According to PET-OMat-S (machine-learned potential), CePt (space group Pm3̄m, #221) (remark: without LO-TO splitting) has a highest-frequency Γ mode without LO–TO splitting of 82 cm⁻¹.
According to r2SCAN meta-GGA, YNi (space group P6₃/mmc, #194) has a mean atomic volume of 20.6 Å^3/atom. In experiments on YNi (Pnma), the volume is 20.34 Å³/atom (diffraction).